First-principles data

We ran r²SCAN on tetragonal Ga1 Li1 Mg1 Zn2 (I4̄m2) and found that its volume is 18.9 Å³/atom.
We ran MACE-MPA-0 (machine-learned potential) on monoclinic As1 Ga2 In2 P2 Sb1 (P2) (+2% biaxial strain in the (100) plane, other dimensions held) and found that its energy relative to the unstrained cell is 8.221 meV/atom and its mean in-plane stress, positive in tension is 2.379 GPa.
We ran WC on BaCu (P63/mmc) and found that its density of states within about 0.4 eV of the Fermi level is 0.771 states/eV per atom.
When GdSc5TeO12 (P1) is calculated with r²SCAN, the formation energy is -3.32 eV/atom.
When Al3Ge (Pm-3m) is calculated with PBEsol, the formation energy is 0.07 eV/atom.
We ran PET-OMAD-S (machine-learned potential) on Sc4PSb3 (Cmmm) and found that its shear modulus (Hill average) is 38.76 GPa, its Young's modulus (Hill average) is 98.56 GPa, its Poisson's ratio (Hill average) is 0.272, its longitudinal speed of sound in a polycrystal is 4.850 km/s, its transverse speed of sound in a polycrystal is 2.716 km/s and its elastic Debye temperature is 317.6 K.
We ran r²SCAN on tetragonal Pt4 Sb1 (I4/m) and found that its density of states within about 0.2 eV of the Fermi level is 0.756 states/eV per atom.
When orthorhombic Ba1 O6 Pb1 Zr2 (Imm2) is calculated with r²SCAN (remark: doubtful: two programs disagree under PBEsol), the mean distance to the nearest neighbour is 2.165 Å.
We ran r²SCAN on tetragonal Al1 C1 Hf2 In1 (P4/mmm) and found that its resistivity times mean free path, ρλ (along c) is 10.16 10⁻¹⁶ Ω m².
We ran r²SCAN on orthorhombic Cr2 Ga1 In1 O8 (Imm2) (on the lattice of Mo2InGaO8) and found that its mean distance to the nearest neighbour is 1.910 Å and its mean distance from the Cr site to its 6 nearest neighbours is 1.936 Å.
We ran PET-MAD-S 1.6 (machine-learned potential) on TaRhCu2 (I4/mmm) and found that its volume is 13.6 Å³/atom.
When tetragonal Bi1 F2 Sb1 Sr2 Zn2 (P4mm) (on the lattice of Ba2Zn2BiSbF2) is calculated with HSE12s, the calculated band gap is 0.30 eV.
We ran HSE06 on chalcopyrite AgTlSe₂ (I4̄2d) (-0.75% biaxial strain in the (100) plane) and found that its volume is 29.2 Å³/atom. Measurements on unstrained AgTlSe2 (P-31m) find a volume of 28.01 Å³/atom (diffraction).
We ran rVV10+SOC on InGa3PSb3 (P3m1) (remark: without LO-TO splitting) and found that its highest zone-center phonon frequency is 312 cm-1.
We ran HSE06 on orthorhombic Al1 Ca2 Zn2 (Immm) (remark: without LO-TO splitting) and found that its highest zone-center phonon frequency is 279 cm-1.
We ran r²SCAN on orthorhombic Cd3 S1 Se4 Zn2 (Imm2) (+1.5% biaxial strain in the (001) plane) and found that its energy relative to the unstrained cell is 1.966 meV/atom and its mean in-plane stress, positive in tension is 0.809 GPa.
We ran PET-OMat-S (machine-learned potential) on WTa2Mo6 (P-31m) and found that its elastic constant C44 is 114.9 GPa, its Poisson's ratio (Hill average) is 0.317, its longitudinal speed of sound in a polycrystal is 5.466 km/s, its transverse speed of sound in a polycrystal is 2.830 km/s and its elastic Debye temperature is 372.0 K.
We ran r²SCAN on cubic Ag3 Ge1 (Pm3̄m) and found that its electron-phonon coupling constant λ is 0.645 and its electrons' mean free path at 300 K is 7.334 nm.
When monoclinic Al1 Ca2 Tl3 (Cm) is calculated with MACE-MPA-0 (machine-learned potential), the volume is 27.8 Å³/atom.
When monoclinic Ge1 Pb1 Si2 Sn4 (Cm) (+3% biaxial strain in the (001) plane) is calculated with PBEsol (remark: without LO-TO splitting), the highest zone-center phonon frequency is 331 cm-1.
We ran r²SCAN on trigonal Ba1 Mg2 S3 (P3̄m1) and found that its formation energy is -1.79 eV/atom.
We ran PBEsol on MgGa4P4S (R3m) (remark: without LO-TO splitting) and found that its highest zone-center phonon frequency is 404 cm-1.
When GeTa3C3Sn (Amm2) is calculated with r²SCAN, the volume is 16.8 Å³/atom.
When tetragonal Ir1 Ru1 W2 (P4/mmm) is calculated with PBEsol, the formation energy is -0.12 eV/atom.